Calculated properties

| compound | space group | theory | longitudinal acoustic velocity (v_L) [km/s] | transverse elastic wave velocity [km/s] | Debye temperature T_D [K] | experimental value |
|---|---|---|---|---|---|---|
| β-FeSe | P4/nmm | BEEF-vdW | 2.47 | 1.55 | 149 | Debye temperature = 223 K (in the orthorhombic phase below about 90 K, from the low-temperature heat capacity, on a single crystal) |
| rutile CrO2 | P42/mnm | optB88-vdW | 9.01 | 4.86 | 747 | - |
| C15 ZrZn2 | Fd-3m | SCAN | 5.42 | 3.18 | 414 | Debye temperature = 327 K (cubic Laves, MgCu2 type, calorimetric, low-temperature heat capacity) |
| face-centered cubic Pb | - | optB88-vdW | 2.30 | 1.02 | 106 | longitudinal speed of sound = 2.2 km/s (approximate), transverse speed of sound = 0.86 km/s (298 K), Debye temperature = 88 K (fcc, 298 K) |
| gamma-Si3N4 | - | r2SCAN+rVV10 | 13.1 | 8.24 | 1324 | longitudinal speed of sound = 12.55 km/s (cubic spinel (gamma), ceramic, Brillouin scattering), transverse speed of sound = 7.84 km/s (cubic spinel (gamma), ceramic, Brillouin scattering); Si3N4 (phase not stated): Debye temperature = 1248 K |
| orthorhombic Sb2Se3 | Pnma | optB86b-vdW | 2.83 | 1.53 | 163 | Debye temperature = 240 K (orthorhombic) |
| Ni3S2 | R32 | AM05 | 6.10 | 3.20 | 453 | - |
| antifluorite Mg2Pb | - | r2SCAN | 4.03 | 2.49 | 274 | Debye temperature = 274 K |
| marshite (CuI) | - | r2SCAN+D3 | 3.39 | 1.63 | 180 | longitudinal speed of sound = 2.797 km/s (zincblende, single crystal, 300 K, Hill average of single-crystal constants, ultrasonic pulse), Debye temperature = 181 K (zincblende) |
| skutterudite CoSb3 | - | OFR2 | 4.87 | 2.91 | 337 | longitudinal speed of sound = 4590 m/s (skutterudite), transverse speed of sound = 2.83 km/s (skutterudite, 298 K, 99% dense), Debye temperature = 307 K (skutterudite) |
| LiYF4 | I41/a | r2SCAN | 5.75 | 2.90 | 420 | - |
| Mg3Cd | P63/mmc | OFR2 | 4.70 | 2.65 | 319 | Debye temperature = 290 K (measured at about half the Debye temperature) |
| tetragonal SrMoO4 | - | LAK | 5.30 | 2.87 | 386 | longitudinal speed of sound = 5.079 km/s (Hill average from single-crystal elastic constants, ultrasonic pulse), transverse speed of sound = 2.712 km/s (Hill average from single-crystal elastic constants, ultrasonic pulse), Debye temperature = 373 K (calorimetric, relaxation calorimetry) |
| cubic BaSnO3 | Pm-3m | RPBE | 5.86 | 3.50 | 468 | longitudinal speed of sound = 6.373 km/s (polycrystal, 95% dense, ultrasonic pulse-echo), transverse speed of sound = 3814 m/s (cubic, ceramic, ultrasonic pulse-echo), Debye temperature = 497 K (single crystal, calorimetric, flux-grown, undoped) |
| CeNi2Al3 | P6/mmm | r2SCAN+D4 | 6.16 | 3.68 | 481 | - |
| A15 Cr3Ir | - | revPBE+D3 | 5.81 | 3.17 | 454 | Debye temperature = 449 K (A15) |
| orthorhombic ZnSb | Pbca | revPBE+D3 | 3.88 | 2.15 | 248 | longitudinal speed of sound = 3.912 km/s (300 K, Hill average of the ultrasonic elastic constants of Balazyuk et al.), transverse speed of sound = 2.25 km/s (at room temperature, from ultrasonic elastic constants), Debye temperature = 248 K (orthorhombic ZnSb, single crystal, calorimetric, heat capacity) |
| B32 LiIn | - | MS2 | 3.33 | 1.62 | 184 | - |
| D88 Zr5Si3 | - | BLYP | 6.11 | 3.54 | 429 | Debye temperature = 434 K (calorimetric, low-temperature specific heat) |
| A15 V3Ir | Pm-3n | r2SCAN+rVV10 | 6.45 | 3.58 | 498 | Debye temperature = 460 K (calorimetric, specific heat) |
| Bi-I | - | RPBE | 1.90 | 1.01 | 89.3 | longitudinal speed of sound = 2.18 km/s (polycrystal, 293 K), transverse speed of sound = 1.1 km/s (293 K, isotropic solid), Debye temperature = 119 K (0 K) |
| IrSb3 | Im-3 | vdW-DF2 | 4.08 | 2.43 | 261 | longitudinal speed of sound = 4.675 km/s (skutterudite, 298 K, ultrasonic), transverse speed of sound = 2717 m/s (skutterudite, 298 K, ultrasonic), Debye temperature = 303 K (skutterudite) |
| Fe2As | P4/nmm | BLYP | 3.70 | 1.69 | 223 | Debye temperature = 296 K (polycrystal, calorimetric, low-temperature specific heat) |
| rock-salt KF | - | vdW-DF3-opt2 | 4.80 | 2.70 | 330 | longitudinal speed of sound = 4.64 km/s (at 298 K), transverse speed of sound = 2.548 km/s (NaCl structure, polycrystal, derived from elastic constants and density, VRH average), Debye temperature = 335 K |